OsO2 [P42/mnm]
functional: PET-OMAD-S (machine-learned potential)
volume per atom: 10.5 Å^3/atom
experiment: volume = 10.75 Å³/atom (diffraction)

AlGaP<sub>2</sub> [P-4m2]
functional: PET-OMAD-S (machine-learned potential)
volume per atom: 20.3 Å^3/atom

AgCu<sub>2</sub>Al [P-6m2]
functional: DFT-PBEsol
volume per atom: 15.7 Å^3/atom

D022 VAl<sub>3</sub>, at 3 GPa
functional: PET-MAD-S 1.6 (machine-learned potential)
volume per atom: 14.1 Å^3/atom

palladosilicide (Pd<sub>2</sub>Si)
functional: CHGNet 0.3.0 (machine-learned potential)
volume per atom: 14.6 Å^3/atom
experiment: volume = 13.94 Å³/atom (diffraction)

otavite (CdCO<sub>3</sub>)
functional: DFT-PBE
volume per atom: 12.0 Å^3/atom
experiment: volume = 11.39 Å³/atom (diffraction)

YScAl<sub>2</sub>N<sub>4</sub> [R-3m]
functional: DFT-PBEsol
volume per atom: 10.5 Å^3/atom

ScLiGe [P63mc]
functional: DFT-PBEsol
volume per atom: 16.6 Å^3/atom

CsCl-type CaTl [Pm-3m]
functional: PET-OMAD-S (machine-learned potential)
volume per atom: 28.0 Å^3/atom
experiment: volume = 28.47 Å³/atom (diffraction)

Pt [Fm-3m], at 2.5 GPa
functional: PET-OMAD-S (machine-learned potential)
volume per atom: 14.9 Å^3/atom
experiment: Pt (Fm-3m) at ambient pressure: volume = 15.08 Å³/atom (diffraction)

tetragonal PbTiO<sub>3</sub> [P4mm], at 10 GPa
functional: DFT (LDA)
volume per atom: 11.4 Å^3/atom
experiment: PbTiO3 (P4mm) at ambient pressure: volume = 12.66 Å³/atom (90 K, diffraction)

Os [P6<sub>3</sub>/mmc], at 1.5 GPa
functional: DFT-PBE
volume per atom: 14.2 Å^3/atom
experiment: Os (P63/mmc) at ambient pressure: volume = 13.99 Å³/atom (diffraction)

TiAgRu<sub>2</sub> [I-4m2]
functional: DFT-PBEsol
volume per atom: 14.4 Å^3/atom

Cu<sub>3</sub>Sc<sub>2</sub>GaO<sub>6</sub> [C2/m]
functional: DFT-PBEsol
volume per atom: 12.1 Å^3/atom

wurtzite GaP [P63mc]
functional: GFN1-xTB (tight binding)
volume per atom: 22.5 Å^3/atom
experiment: GaP (F-43m): volume = 20.24 Å³/atom (diffraction)

marcasite FeS2 [Pnnm], -1.5% uniaxial strain along [001]
functional: PET-OMAD-S+D3(BJ) (machine-learned potential)
volume per atom: 12.6 Å^3/atom
experiment: unstrained FeS2 (Pnnm): volume = 13.61 Å³/atom (diffraction)

MgHgSe<sub>2</sub> [P3m1]
functional: DFT-PBEsol
volume per atom: 27.6 Å^3/atom

WVGeSi<sub>3</sub> [P4mm]
functional: DFT-PBEsol
volume per atom: 13.3 Å^3/atom

3R-CuRhO<sub>2</sub>
functional: DFT (r2SCAN)
volume per atom: 11.8 Å^3/atom
experiment: volume = 11.71 Å³/atom (diffraction)

SiC [P3m1], -0.75% biaxial strain in the (0001) plane
functional: PET-OMat-S (machine-learned potential)
volume per atom: 10.8 Å^3/atom
experiment: unstrained SiC (24-layer polytype, R3m): volume = 10.37 Å³/atom (diffraction)

AgPt [P-3m1]
functional: DFT (LDA)
volume per atom: 15.2 Å^3/atom

D03 Cu<sub>3</sub>Al
functional: DFT-PBEsol
volume per atom: 12.0 Å^3/atom

InSc<sub>2</sub>N<sub>3</sub> [P3m1]
functional: DFT (LDA)
volume per atom: 14.2 Å^3/atom

Hg<sub>4</sub>SeS<sub>3</sub> [P-43m]
functional: Stillinger-Weber (force field)
volume per atom: 25.8 Å^3/atom